| formula | space group | case | theory | remark | result | measured |
|---|---|---|---|---|---|---|
| Bi1 S2 Ti1 | P6̄m2, no. 187 | lattice parameters set to TiBiSe₂ values | r²SCAN | - | net magnetic moment μ 0.2 μB/atom | - |
| Bi2 K2 Sn1 Zn1 | P3m1, no. 156 | - | HSE | - | atomic volume 39 Å3/atom | - |
| ordered InP₀.₂Sb₀.₈ | I4̄, no. 82 | - | PET-OMat-S+D3(BJ) (machine-learned potential) | - | bulk modulus B_0 45 GPa | - |
| N2 Sb1 Se2 | C2/m, no. 12 | - | rVV10 | - | mean density of states in a window of roughly ±0.4 eV centred on E_F 0.352 states/eV per atom | - |
| Ba1 Hf2 K1 O6 | Fm3̄m, no. 225 | - | r²SCAN | doubtful | mean nearest-neighbour distance 2.255 Å; unit-cell parameter a 8.330 Å | - |
| Be1 S1 Te2 Zn2 | P6₃mc, no. 186 | +1.5% (112̄0) biaxial strain | HSE12s | - | computed E_g^dir 1.375 eV | - |
| Ca1 Sn1 Sr2 Te4 | P2/m, no. 10 | - | GGA-PBEsol | - | ε(0) 19 | - |
| Ag1 C2 Cu1 V4 | P6̄m2, no. 187 | - | SCAN | - | mean density of states in a window of roughly ±0.2 eV centred on E_F 0.697 states/eV per atom | - |
| F5 In1 Zr1 | Imm2, no. 44 | - | r2SCAN+SOC | doubtful | hole effective mass (harmonic mean over directions) 1.607 m_e | - |
| K2 O6 Ta1 Zr1 | Fm3̄m, no. 225 | - | DFT-LDA | - | ΔH_f -2.9 eV/atom | - |
| palladium | Fm3̄m, no. 225 | +1.6% (110) biaxial strain | AM05 | - | atomic volume 15 Å3/atom | unstrained Pd (Fm-3m): volume = 14.71 Å³/atom (diffraction) |
| EuMoCoP2 | I-4m2 | on the lattice of EuFeCoP2 | r²SCAN | - | mean density of states in a window of roughly ±0.2 eV centred on E_F 0.730 states/eV per atom; near-E_F spin polarization 17.04 %; largest on-site spin moment 6.804 Bohr magnetons | - |
| As6 Ga5 In1 | P31m, no. 157 | +1.5% uniaxial strain parallel to [112̄0] | r²SCAN | - | strain energy E_s 1.871 meV/atom; uniaxial stress (tension positive) 1.689 GPa | - |
| Ga1 In1 Te1 | P3m1, no. 156 | -2% uniaxial strain parallel to [0001] | HISS+SOC | - | computed band-gap energy 0.0 eV | - |
| Ta2GaC | R3m | - | rev-vdW-DF2 | - | frequency of the lowest Γ-point optical mode (negative values denote imaginary frequencies) 97.47 1/cm | - |
| ordered Cd₀.₁₂₅Zn₀.₈₇₅S₀.₅Se₀.₅ | P3m1, no. 156 | - | GGA-PBEsol | - | frequency of the lowest Γ-point optical mode (negative values denote imaginary frequencies) 24.77 1/cm | - |
| ordered Be₂Zr₀.₅Ti₀.₅ | Immm, no. 71 | +1% (001) biaxial strain | HSE | - | frequency of the lowest Γ-point optical mode (negative values denote imaginary frequencies) 103.0 1/cm | - |
| Al1 Bi1 In1 Sb1 | Pmm2, no. 25 | - | HSE | - | atomic volume 33 Å3/atom | - |
| magnesium indium telluride | P4̄2m, no. 111 | - | GGA-PBEsol | without LO-TO splitting | top zone-centre optical mode 262 1/cm | - |
| magnesium cyanamide | I4̄m2, no. 119 | - | HSE | - | computed band-gap energy 5.0 eV | - |
| Ta3 W5 | Im3̄m, no. 229 | - | DFT-LDA | - | mean density of states in a window of roughly ±0.2 eV centred on E_F 0.445 states/eV per atom; Voigt–Reuss–Hill shear modulus 117.8 GPa; modulus of elasticity (Hill average) 311.3 GPa; second-order elastic constant C11 472.6 GPa; second-order elastic constant C12 200.5 GPa; second-order elastic constant C44 106.9 GPa | - |
| Hg1 Mg1 Se3 Zn1 | P3m1, no. 156 | - | GGA-PBEsol | - | Voigt–Reuss–Hill shear modulus 17.16 GPa; modulus of elasticity (Hill average) 46.46 GPa; second-order elastic constant C11 80.68 GPa; second-order elastic constant C12 41.50 GPa; second-order elastic constant C13 36.38 GPa | - |
| Ag3 In1 Mg4 | P4/mmm, no. 123 | - | r²SCAN | - | mean density of states in a window of roughly ±0.2 eV centred on E_F 0.250 states/eV per atom | - |
| Cl6 Cs1 Ga1 Pb1 | P312, no. 149 | - | DFT-LDA | - | ΔH_f -1.5 eV/atom | - |
| FrInTe2 | P63/mmc | - | rVV10 | - | atomic volume 40 Å3/atom | - |
| Hf5Te | C2/m | - | HSE | - | atomic volume 22 Å3/atom | - |
| Al4 N3 P1 | P4̄3m, no. 215 | at p = 12 GPa | AK13 | - | computed band-gap energy 0.2 eV | - |
| Pt1 Y1 | Cmcm, no. 63 | - | HSE | - | atomic volume 22 Å3/atom | - |
| ordered BaZn₀.₅Cd₀.₅ | Fm3̄m, no. 225 | - | HSE12+SOC | - | computed band-gap energy 0.0 eV | - |
| Zr5ScRu2Pt4 | I4mm | - | GGA-PBEsol | - | bulk modulus B_0 179 GPa | - |
| CuHg2GaTe2S2 | C2 | - | optPBE-vdW | - | mixing energy relative to CuHg₂GaTe₄ and CuHg₂GaS₄ in the I4̄2m structure 15.22 meV/atom | - |
| Y2NiZn | P4/mmm | - | LDA (VWN)+SOC | - | mean density of states in a window of roughly ±0.2 eV centred on E_F 0.633 states/eV per atom | - |